Computed values

With GGA-PBEsol, we obtain for In3Pd3Pt3ScZr2 in Imm2 an average volume per atom of 17.4 Å³/atom. With r2SCAN meta-GGA, we obtain for MgTe in F-43m an average volume per atom of 33.8 Å³/atom. In experiments on MgTe (P63mc), the volume is 32.42 Å³/atom (diffraction). Calculations on IrRhZnAl in F-43m with HSE06 hybrid DFT yield an average volume per atom of 13.3 Å³/atom. With SevenNet-l3i5 (machine-learned potential), we obtain for open-framework Si (Si24) in Cmcm an average volume per atom of 22.0 Å³/atom. In experiments on Si (Fd-3m), the volume is 20.02 Å³/atom (298 K, diffraction). Calculations on InLiNa4O4 in C2 with r2SCAN meta-GGA yield an average volume per atom of 14.4 Å³/atom. With CAM-B3LYP, we obtain for GaIn3PSb3 in Pm an average volume per atom of 30.8 Å³/atom. With MACE-MPA-0 (machine-learned potential), we obtain for pyrite-type MgO2 (+3% strain applied along the [001] axis) an average volume per atom of 10.0 Å³/atom. Calculations on HgMgTe2 in P3m1 (at a pressure of 1 GPa) with SG4 yield an average volume per atom of 33.1 Å³/atom. Calculations on CdS3Zn2 in P3m1 (at a pressure of 1.5 GPa) with r2SCAN meta-GGA yield an average volume per atom of 21.0 Å³/atom. With HSEsol, we obtain for Co3CuW2 in R-3m (remark: doubtful: the cells may be in different spin or electronic states, so their differences needn't come from the stated change) an average volume per atom of 12.3 Å³/atom. With r2SCAN meta-GGA, we obtain for CdO16W4Zn3 in P2 (biaxial ε∥ = +2%, (100) plane) an average volume per atom of 11.6 Å³/atom. With HSE06 hybrid DFT, we obtain for Br6Cs2KMo in Fm-3m an average volume per atom of 37.9 Å³/atom. Calculations on Pb3S2Se4Sn3 in P-3m1 (+1.5% strain applied along the [1-100] axis) with HISS+SOC yield an average volume per atom of 27.0 Å³/atom. With r2SCAN meta-GGA, we obtain for AlInO3 in R3m an average volume per atom of 10.9 Å³/atom. Calculations on BaCaIn2O2Sr4 in I4/mmm with r2SCAN meta-GGA yield an average volume per atom of 28.0 Å³/atom. With AM05, we obtain for PtRh2Zn in I4/mmm an average volume per atom of 13.7 Å³/atom. With MS2, we obtain for CdCs2F6Zn in Fm-3m an average volume per atom of 16.5 Å³/atom. With PET-OMAD-S (machine-learned potential), we obtain for AlGaIn3Sb5 in R3m an average volume per atom of 32.2 Å³/atom. Calculations on AgCs4O2RbTe in P4/mmm with GGA-PBEsol yield an average volume per atom of 36.7 Å³/atom. Calculations on Ba3S2Te in P-3m1 with PET-OMAD-S+D3(BJ) (machine-learned potential) yield an average volume per atom of 33.5 Å³/atom. Calculations on Ca2SrZn3 in P4/mmm with HSE06 hybrid DFT yield an average volume per atom of 27.1 Å³/atom. Calculations on NbRu2Zn in Fm-3m (at a pressure of 10 GPa) with SCAN yield an average volume per atom of 13.9 Å³/atom. Calculations on AlInLa6Zn4 in I4/mmm with SevenNet-l3i5 (machine-learned potential) yield an average volume per atom of 27.5 Å³/atom. Calculations on CaF6Ni in R-3 with r2SCAN meta-GGA yield an average volume per atom of 12.8 Å³/atom.